formula & symmetry & experiment & theory & B_R (300 K, r2SCAN) [GPa] \\
\hline
Lu₂H₂TeSe & P3m1, #156 & - & r²SCAN, Reuss's bound at 300 K & 78.9 \\
NaCaC2N & Cm & - & r²SCAN, Reuss's bound at 300 K & 64 \\
Ag2Te & P212121 & Ag2Te (monoclinic beta-Ag2Te, P21/c): bulk modulus = 66.48 GPa (powder, 300 K, high-pressure XRD) & r²SCAN+rVV10, Reuss's bound at 300 K & 56 \\
TbRhBi & P63mc & - & r²SCAN, Reuss's bound at 300 K & 85.2 \\
alpha-magnesium dihydride & P4₂/mnm, #136 & bulk modulus = 45 GPa (TiO2 type) & r²SCAN, Reuss's bound at 300 K & 46 \\
Al₂Pt₃Sr & P6/mmm, #191 & - & r²SCAN, Reuss's bound at 300 K & 132 \\